Simulation summary

PBE+D3 gives a neutral Si vacancy (site 2 of 3) in a sheet of Si3H (32-atom cell) a work function of 4.68 eV.
RPBE predicts that sulfur substituting for nitrogen (site 1 of 2) in Nb2Li16N8O (No. 148) (1/8 substitution) has a net spin moment of the cell of 1 μB and a largest spin moment on one atom of 0.274 μB.
rev-vdW-DF2 gives a two-dimensional crystal of ordered GeS0.25Se0.75 (No. 26) (1-layer) an electron affinity of 3.52 eV.
PBE+U gives CdCl2-type CoCl2 (R-3m) a largest spin moment on one atom of 2.653 μB. In experiments on it, the ordered moment is 3 μB (for Co, by neutron diffraction).